DFT results

[r2SCAN] B1 AgBr: volume = 24 Å³ per atom [observed: volume 24.04 Å³/atom (diffraction)]
[r2SCAN] WCu (#227): volume = 14 Å³ per atom
[r2SCAN] ordered Ga1.5Al0.5O3 (#193): density = 5.33 g/cm³, energy above competing phases = 285 meV/atom, cohesive energy = 5.02 eV/atom
[r²SCAN+U] Lu4FeSbO10 (P21/c): gain of a spin spiral over the lowest collinear order = 0.0 meV per magnetic atom, angle from collinear of the spiral's nearest spins that turn = 0.00 °, twist of the spin spiral = 0 ° per nm
[r2SCAN] ordered Sn0.75Ge0.25 (#115): density = 5.54 g/cm³, energy above competing phases = 39 meV/atom, cohesive energy = 3.34 eV/atom, states at Fermi level = 0.04 per eV per atom
[HSE06] LiSi2N3 (#169): net moment = 0.0 μB per atom
[r²SCAN+rVV10] NdTiTe3 (#63): density = 6.65 g/cm³, energy above competing phases = 332 meV/atom, states at Fermi level = 0.44 per eV per atom
[r²SCAN+rVV10] AgGeSiTe4 (C2), no spin: energy of formation = 0.0 eV per atom
[r²SCAN+rVV10] BeGa2Te2 (#52): net moment = 0.0 μB per atom
[r2SCAN] Pa2ZnSi2 (#127): net moment = 0.0 μB per atom
[r²SCAN+rVV10] Zr2As2Te (#166): density = 6.54 g/cm³, energy above competing phases = 68 meV/atom, cohesive energy = 5.21 eV/atom, states at Fermi level = 0.47 per eV per atom
[PBEsol] Li2FeN2 (010) surface (#72): surface energy = 0.7 J/m²
[r2SCAN] SiB24C (P-4n2): volume = 8 Å³ per atom
[r2SCAN] Na3HgBiO (#63): bulk modulus = 30 GPa
[r²SCAN+rVV10] CsTiF5 (#62): energy of formation = -3.7 eV per atom
[r²SCAN+U] Zn7Fe2O10 (#160): net moment = 0.0 μB per atom